DFT-PBEsol gives niobium phosphide (I41md) an energy of formation of -1.11 eV per atom.

r2SCAN+D3(BJ) gives a sheet of cadmium chloride (2L, θ = 180°, Cl atop Cl) a calculated band gap of 4.51 eV.

DFT-PBEsol predicts that ordered Hf0.5Ti0.5O2 (I-4m2) (SL with (m, n) = (1, 1)) has a volume of 12.6 Å³ per atom.

rev-vdW-DF2 predicts that a sheet of I1 N1 Nb1 (remark: doubtful: it includes the strain energy of another functional's geometry) has an energy of formation of -0.43 eV per atom.

DFT (LDA) gives ZrBr4 (P2/c) a volume of 29.9 Å³ per atom.

DFT-PBEsol predicts that As1 Ga1 In1 N1 (P3m1) has a calculated band gap of 0.00 eV.

DFT-PBE predicts that Ag1 Au1 Cu1 In1 (Pmm2) (SL with (m, n) = (2, 2)) has a calculated band gap of 0.00 eV.

AM05 gives rock-salt strontium selenide (Fm-3m) a volume of 30.1 Å³ per atom. In the lab, it shows a volume of 30.23 Å³/atom (diffraction).

DFT (LDA) gives Ag1 Cl2 Na1 (P4/mmm) (SL with (m, n) = (1, 1)) a hole mass (harmonic mean over directions) of 0.663 m_e.

DFT (LDA) predicts that a sheet of ordered InTe0.5Se0.5 has a calculated smallest direct gap of 1.009 eV.

PET-MAD-S 1.6 (machine-learned potential) gives ZrTiGe2 (Amm2) a shear modulus (Hill average) of 38.64 GPa, a Young's modulus (Hill average) of 103.6 GPa and a highest zone-centre vibration of the computed cell of 266.3 cm⁻¹.

DFT-r2SCAN gives ordered CdS0.5Se0.5 (P-4m2) (remark: doubtful: it includes the strain energy of another functional's geometry) an energy of formation of -0.76 eV per atom.

DFT-HSE06 predicts that a sheet of S1 Se1 W1 has a calculated band gap of 2.40 eV.

HSE06@PBE gives Cd4S2TeSe (I-42m) a calculated band gap of 1.46 eV.

DFT-PBE gives Co2 Ir1 Pt1 Si4 (Pm) (SL with (m, n) = (1, 1)) an energy of formation of -0.62 eV per atom.

PET-OMat-S+D3(BJ) (machine-learned potential) predicts that In1 Mg1 N3 Si1 (Cc) has a shear modulus (Hill average) of 85.70 GPa, a Young's modulus (Hill average) of 217.3 GPa, a highest zone-centre vibration of the computed cell of 869.2 cm⁻¹, a Poisson's ratio (Hill average) of 0.268, a longitudinal speed of sound in a polycrystal of 7.510 km/s and a transverse speed of sound in a polycrystal of 4.228 km/s.

revPBE predicts that ordered Al0.5Ga0.5P (P-4m2) (SL with (m, n) = (3, 3)) has a volume of 21.5 Å³ per atom.

rVV10 predicts that a sheet of Bi1 Sb1 Se2 Te1 (2L, θ = 180°, Se atop Se) has an ionization potential of 5.63 eV.

revPBE gives ZrTi (P-3m1) (2 + 2 superlattice) a density of states within about 0.4 eV of the Fermi level of 1.263 states/eV per atom.

DFT-PBEsol gives N3 Sc2 Y1 (P-3m1) a lattice constant a of 3.256 Å, a lattice constant c of 7.974 Å, a density of 5.008 g/cm³, a mean distance to the nearest neighbour of 2.287 Å and a mean distance from Sc to its 6 nearest neighbours of 2.272 Å.

DFT-PBEsol predicts that Co2 Fe1 Ni2 Ru1 (Pm) (SL with (m, n) = (1, 1)) has a calculated band gap of 0.00 eV.

DFT-PBE predicts that Co1 Ge4 Ni1 (P4/mmm) has a volume of 15.5 Å³ per atom.

PBE+D3(BJ) predicts that a sheet of gallium(II) sulfide (180°-twisted bilayer, S-on-Ga stacking) has a lattice constant a of 3.605 Å, a mean distance to the nearest neighbour of 2.356 Å, a height between the outermost atoms of 12.43 Å and a spacing of the two layers' centres of 7.763 Å.

RPBE gives Al1 B1 N1 P1 (P3m1) a hole mass (harmonic mean over directions) of 0.399 m_e.